Task: estimate the DFT (PBEsol) result for Cs3P2Br7Cl2 in Cm.
Answer: formation energy -1.20 eV/atom

Task: estimate the DFT (PBEsol) result for the LaPd2Ge2(100) surface in I4/mmm (film thickness 8.7 Å).
Answer: work function 4.02 eV

Task: estimate the rev-vdW-DF2 result for the (110) surface of rock-salt InP in Fm-3m (3.9 Å film).
Answer: calculated band gap 0.00 eV
In experiments on bulk InP (zincblende, F-43m), the band gap is 1.34 eV (300 K, direct).

Task: estimate the DFT (r2SCAN) result for YPtSn in F-43m.
Answer: density of states within about 0.4 eV of the Fermi level 0.861 states/eV per atom

Q: What does DFT (PBEsol) give for BaSrTi2O6 in I4mm?
A: The volume is 12.3 Å³/atom.

Q: What does DFT-LDA give for F_{O} (site 1 of 4) in CdSn5O6 in Pmm2 (sublattice concentration 1/12)?
A: The density of states within about 0.4 eV of the Fermi level is 0.121 states/eV per atom.

Task: estimate the DFT (PBE) result for barium disilicide in P6/mmm.
Answer: density of states within about 0.2 eV of the Fermi level 0.584 states/eV per atom

Q: What does PBE+D3(BJ) give for MoSSe in P3m1?
A: The lattice constant a is 3.210 Å and the lattice constant c is 24.79 Å.
Experimentally, MoSSe (P3m1) has a = 3.25 Å (film, 1 layer, 13 K, STM height profile).

Q: What does hybrid DFT (HSE06) give for the ordered Cd0.5Hg0.5Se(11-20) surface in P3m1 (film thickness 8.7 Å)?
A: The calculated smallest direct gap is 1.934 eV.

Task: estimate the GFN1-xTB (tight binding) result for WMoSSe3 in Pmn2_1.
Answer: calculated widest gap near the Fermi level 0.954 eV and calculated gap between filled and empty levels 0.954 eV

Task: estimate the rev-vdW-DF2 result for α-mercurous molybdate.
Answer: mean spacing of the layers 5.853 Å

Q: What does DFT (PBEsol) give for CdMnS2 in Pmn2_1?
A: The hole mass (harmonic mean over directions) is 0.241 m_e and the largest spin moment on one atom is 4.247 μB.

Task: estimate the hybrid DFT (HSE06) result for the ordered Ge0.5Si0.5O2(110) surface in I4_1md (film thickness 8.6 Å).
Answer: calculated band gap 4.96 eV

Q: What does rev-vdW-DF2 give for the TiTaNbC3(010) surface in Imm2 (film thickness 8.9 Å) (remark: doubtful: it includes the strain energy of another functional's geometry)?
A: The surface energy is 1.84 J/m2.

Task: estimate the r2SCAN+rVV10 result for the NaCl-type thorium mononitride(001) surface (film thickness 10.2 Å).
Answer: calculated band gap 0.00 eV

Task: estimate the PBE+D3(BJ) result for ordered In0.5Ga0.5S in R3m.
Answer: volume 23.7 Å³/atom

Task: estimate the DFT-LDA result for a two-dimensional (2D) nanosheet of MnZnBr4 in P2/m (1-layer-thick film).
Answer: ionization potential 6.03 eV

Q: What does DFT (PBEsol) give for a thin film exposing the (110) face of copper (approximately 10 Å thick, with Fe on the outermost Cu sites)?
A: The magnetic moment is 0.79 μB/atom.

Task: estimate the DFT (PBEsol) result for WTiS4 in Imma.
Answer: formation energy -0.96 eV/atom

Task: estimate the MACE-MPA-0 (machine-learned potential) result for neutral Vac_{W} in 2H-tungsten diselenide in P6_3/mmc (supercell of 24 atoms, under tungsten-rich conditions) (remark: doubtful: it includes the strain energy of another functional's geometry).
Answer: formation energy 2.93 eV

Q: What does DFT-LDA give for a two-dimensional (2D) nanosheet of HfSSe in P3m1 (3-layer stack) (remark: doubtful)?
A: The ionization potential is 5.82 eV.

Task: estimate the SCAN result for Sc3BiO6 in R3.
Answer: volume 12.7 Å³/atom

Q: What does SCAN give for In substituting for Zn in Mg3Zn2O5 in I4/mmm (25% In) (remark: doubtful)?
A: The net spin moment of the cell is 0.280 μB and the largest spin moment on one atom is 0.075 μB.

Q: What does DFT (PBEsol) give for the ordered Mg0.75Zn0.25O(010) surface in C2/m (film thickness 7.5 Å)?
A: The mean distance to the nearest neighbour is 2.029 Å, the distance between the film's outermost nuclei is 5.947 Å and the shortest distance between two atoms is 1.978 Å.